Simulation summary

Crystal & Space group & Case & experiment & Functional & Remark & Result \\
\hline
Zn$_{2}$AlO$_{2}$(AsO$_{4}$) & Cm, No. 8 & - & - & r²SCAN+rVV10 & - & heat of formation -2.00 eV/atom \\
Nb$_{4}$Fe$_{5}$Sb$_{4}$ & P$\bar{4}$3m, No. 215 & double counting: fixed, bands: r2scan, kelvin: 600 & - & r²SCAN+DMFT at 600 K with a fixed double counting, paramagnetic & - & largest long-lived local moment along one axis in paramagnetic DMFT 1.81 Bohr magnetons; maximum instantaneous local moment along a single axis (DMFT) 2.16 Bohr magnetons \\
Ca$_{3}$Zr$_{4}$As$_{3}$ & Im$\bar{3}$m, No. 229 & - & - & r2SCAN & the magnetic order is undecided & maximum local moment m$_{max}$ 0.46 Bohr magnetons; μ_0M_s 0.00 T; magnitude of the spin polarization at the Fermi level 0.00 %; energy gain of the FM state over the most stable alternative spin configuration -26 meV per magnetic atom \\
Ta$_{6}$BiSb & Pm$\bar{3}$, No. 200 & - & - & r2SCAN & - & heat of formation 0.02 eV/atom \\
magnesium telluride & R$\bar{3}$m, No. 166 & - & MgTe (P63mc): volume = 32.42 Å³/atom (diffraction) & r²SCAN+rVV10 & - & V/N 40.3 Å^3/atom \\
indium nitride & P6$_{3}$/mmc, No. 194 & - & InN (P63mc): formation enthalpy = -4.1 kcal/mol (298.15 K) & r2SCAN & - & heat of formation 0.01 eV/atom \\
LaAg$_{5}$In$_{2}$ & P1, No. 1 & - & - & r2SCAN & - & magnetic moment per atom 0.00 Bohr magnetons per atom \\
InYBa$_3$Sb$_4$ & #2 & - & - & r2SCAN & - & magnetic moment per atom 0.00 Bohr magnetons per atom \\
RhCuZn2 & Fm-3m & (331) surface & - & r2SCAN & - & γ$_{surf}$ 1.54 J/m² \\
SrLaAlTcO$_{6}$ & Pmma, No. 51 & - & - & r2SCAN & - & theoretical band-gap energy 1.82 eV \\
CrZrSe$_{3}$F & P3m1, No. 156 & - & - & r²SCAN+rVV10 & - & V/N 19.8 Å^3/atom \\
YMnZr$_{2}$N$_{4}$ & R3m, No. 160 & - & - & r2SCAN & - & magnetic moment per atom 0.00 Bohr magnetons per atom \\
cobalt trifluoride & Cmmm, No. 65 & - & CoF3 (R-3c): volume = 12.09 Å³/atom (diffraction) & r²SCAN+U & - & V/N 13.7 Å^3/atom \\
Ni$_{2}$WAl & Fm$\bar{3}$m, No. 225 & - & - & r2SCAN & - & heat of formation -0.14 eV/atom \\
W$_{4}$S$_{9}$ & R3m, No. 160 & - & - & r²SCAN+D4 & - & V/N 21.1 Å^3/atom \\
NaSc5Ti2VN9 & P3m1 & - & - & r2SCAN & - & V/N 10.8 Å^3/atom \\
Ba$_{3}$Si(BF$_{4}$)$_{4}$F$_{6}$ & P1, No. 1 & - & - & r2SCAN & - & V/N 12.8 Å^3/atom \\
Li$_{2}$Ti$_{3}$VN$_{6}$ & C2/m, No. 12 & - & - & r2SCAN & - & V/N 9.0 Å^3/atom \\
ordered CrSeI$_{0.5}$Br$_{0.5}$ & P3m1, No. 156 & - & - & r²SCAN+rVV10 & - & heat of formation -0.81 eV/atom \\
TaW2N5 & Pbca & - & - & PET-MAD, harmonic, on a structure that the potential relaxed and DFT didn't & - & lowest Γ-point optical phonon frequency from a machine-learned potential (negative if imaginary) 28 cm^-1; highest zone-centre mode wavenumber from an ML force field neglecting LO/TO splitting 1089 cm^-1; MLIP-predicted frequency of the softest cell-doubling mode (negative for an unstable mode) 17 cm^-1; imaginary soft-mode frequency from an ML potential (most negative value, 0 if none) 0 cm^-1; MLIP maximum phonon frequency 1089 cm^-1; average vibrational frequency calculated with a machine-learned force field 446 cm^-1 \\
SrSc2O4 & P2/c & - & - & the learned potential PET-MAD, at its own relaxed structure and not DFT's & - & volume after relaxation with a machine learning potential 14.53 Å^3/atom; ML-potential energy of formation for structures optimised with the same potential -3.607 eV/atom; machine-learned force field energy above the hull of competing phases at MLFF-optimised geometries 59 meV atom⁻¹ \\
Na$_{10}$Ni$_{7}$Al$_{12}$O$_{36}$ & C2/m, No. 12 & - & - & HSE06 & the magnetic order is undecided & maximum local moment m$_{max}$ 1.73 Bohr magnetons; μ_0M_s 0.04 T \\
BaRh2Si2 & C2/c & - & - & r2SCAN & - & theoretical band-gap energy 0.00 eV \\
VAsO$_{3}$ & Pnma, No. 62 & - & - & r²SCAN+U & - & shear modulus μ 84 GPa; E 213 GPa \\